First-principles data

compound & space group & system & functional & remark & result & expt. \\
\hline
IrNi$_{3}$Si$_{8}$ & #123 & - & GGA-PBEsol & - & DOS within ~0.4 eV of E$_{F}$ 0.200 states/eV per atom & - \\
tetragonal TaNi$_{3}$ & - & - & TPSS & - & cell volume per atom 12 Å3/atom & volume = 12.26 Å³/atom (diffraction) \\
Ruddlesden-Popper strontium orthotitanate & #139 & at 10 GPa & rigid-ion Morse (force field) & without LO-TO splitting & top zone-centre optical mode 780 cm^-1 & Sr2TiO4 (I4/mmm) at ambient pressure: highest zone-centre phonon = 578 cm⁻¹ (powder, Raman) \\
AgCrSeTe & #160 & - & MACE-MPA-0 (machine-learned potential) & - & cell volume per atom 29 Å3/atom & - \\
BaAl$_{2}$HfO$_{6}$ & #123 & - & GGA-PBE & - & calculated E$_{g}$^dir 2.490 eV & - \\
Ce$_{3}$GaBr$_{3}$ & #221 & - & GGA-PBE & - & cell volume per atom 31 Å3/atom & volume = 30.92 Å³/atom (293 K, diffraction) \\
antimony trisulfide & #166 & +1.5% biaxial strain in the (0001) plane, other dimensions held & PBE+D3(BJ) & - & E$_{strain}$ 4.085 meV per atom; average in-plane stress (σ$_{xx}$ + σ$_{yy}$)/2 (tensile > 0) 1.829 GPa & - \\
Ga$_{2}$AlBN$_{4}$ & #8 & at 4.5 GPa & r²SCAN & doubtful & hole effective mass m$_{h}$* harmonically averaged over directions 0.904 m_0 & - \\